Simulation summary

HSE06 run on Sc2InGaN4 (space group C2/m) finished: calculated smallest valence-to-conduction band gap at the same k-point = 3.018 eV
optB88-vdW run on Ba3HfZrTiO9 (space group P3m1), (0001)-plane biaxial strain: -1% finished: calculated smallest valence-to-conduction band gap at the same k-point = 2.709 eV
HSE06 run on Sn2Zn2S2TeSe (space group Pm) finished: calculated smallest valence-to-conduction band gap at the same k-point = 1.692 eV
HSE06 run on BaHfN2 (space group P4/nmm) finished: calculated smallest valence-to-conduction band gap at the same k-point = 2.312 eV [expt.: smallest direct gap 2.18 eV (298 K, diffuse reflectance)]
DD-RSH-CAM run on 3R-indium(II) selenide, under uniaxial strain of -1% in the [1-100] direction finished: calculated smallest valence-to-conduction band gap at the same k-point = 1.560 eV [expt.: unstrained InSe (rhombohedral, R3m): smallest direct gap 1.35 eV]
HSE06 run on HfNb2O7 (space group Pa-3), at 2 GPa finished: calculated smallest valence-to-conduction band gap at the same k-point = 5.385 eV
HSE12 run on LaAlSe2 (space group P2_1/m) finished: calculated smallest valence-to-conduction band gap at the same k-point = 1.889 eV
HSE06 run on HfSiC2 (space group P6_3mc) finished: calculated smallest valence-to-conduction band gap at the same k-point = 1.835 eV
HSE06 run on Ga3PSb2 (space group I-4m2) finished: calculated smallest valence-to-conduction band gap at the same k-point = 0.865 eV
r2SCAN+D3(BJ)-ATM run on CZSiS (space group Pmn2_1), [001] axis strained by +2.25%, remaining dimensions unchanged finished: calculated smallest valence-to-conduction band gap at the same k-point = 1.676 eV [expt.: unstrained Cu2ZnSiS4 (wurtz-stannite, Pmn21): smallest direct gap 3.39 eV (single crystal, E perpendicular to c, extrapolated to 0 K, piezoreflectance)]
HSE03 run on InAlN2 (space group Pmc21), -2.4% biaxial strain in the (010) plane finished: calculated smallest valence-to-conduction band gap at the same k-point = 2.377 eV [expt.: Al0.5In0.5N (alloy, wurtzite, P63mc): optical gap 2.56 eV (film, sputtered on sapphire, degenerate n-type 10^20-10^21 cm-3, Burstein-Moss shifted)]
r²SCAN run on BaTiNb2O8 (space group P-3m1), under uniaxial strain of -1.5% in the [11-20] direction finished: calculated smallest valence-to-conduction band gap at the same k-point = 3.373 eV
GW (G₀W₀@HSE06) run on MgZn5S6 (space group P3m1) finished: calculated smallest valence-to-conduction band gap at the same k-point = 4.013 eV
DD-r2SCANH run on CsRb2ReO4 (space group I-4), (001)-plane biaxial strain: +2.4% finished: calculated smallest valence-to-conduction band gap at the same k-point = 5.097 eV
HISS+SOC run on chalcopyrite cadmium germanium diarsenide finished: calculated smallest valence-to-conduction band gap at the same k-point = 0.690 eV [expt.: band gap 0.53 eV (chalcopyrite, 298 K)]
HSE06 run on YCuOTe (space group P4/nmm) finished: calculated smallest valence-to-conduction band gap at the same k-point = 2.685 eV